First-principles data

## Cu<sub>3</sub>Mn<sub>3</sub>AsSb<sub>2</sub> (No. 156)
GGA-PBEsol results
net magnetic moment μ: 1.43 μ_B/atom

## V4NiAs (P4/mcc)
GGA-PBE results
net magnetic moment μ: 0.00 μ_B/atom

## vanadium(IV) selenide, 2D sheet, at the lattice parameters of NbSe<sub>2</sub>
GGA-PBEsol results
net magnetic moment μ: 0.32 μ_B/atom

## VWN2 (R-3m), on the lattice of ZrWN2
r²SCAN results
net magnetic moment μ: 0.43 μ_B/atom

## Bi<sub>2</sub>RuAlO<sub>6</sub> (No. 225), under 6 GPa
GGA-PBEsol results
remark: doubtful
net magnetic moment μ: 0.05 μ_B/atom

## KFeAs<sub>3</sub>O<sub>9</sub> (No. 146)
r²SCAN results
net magnetic moment μ: 0.29 μ_B/atom

## FePt<sub>2</sub>Ni (No. 123)
revPBE results
net magnetic moment μ: 1.20 μ_B/atom

## ordered Hf<sub>0.5</sub>Ti<sub>0.5</sub>VO<sub>4</sub> (No. 6), +2.4% biaxial strain parallel to (010)
r²SCAN results
net magnetic moment μ: 0.17 μ_B/atom

## MnK₂RbO₃ (C2/m, #12)
PBE+U results
net magnetic moment μ: 0.00 μ_B/atom

## spinel MnIn<sub>2</sub>O<sub>4</sub>
GGA-PBE results
net magnetic moment μ: 0.00 μ_B/atom

## Mn<sub>3</sub>AlC (No. 221), under 2.5 GPa
r²SCAN results
net magnetic moment μ: 1.82 μ_B/atom
measured: Mn3AlC (Pm-3m) at ambient pressure: saturation moment per atom = 0.726 μB (powder, 77 K, Faraday balance)

## sodium ferrite (No. 12), -0.75% biaxial strain parallel to (001)
GGA-PBE results
net magnetic moment μ: 0.00 μ_B/atom
measured: unstrained NaFeO2 (R-3m): saturation moment per atom = 1.25 μB (in a saturating field, pulsed-field magnetization to 25 T)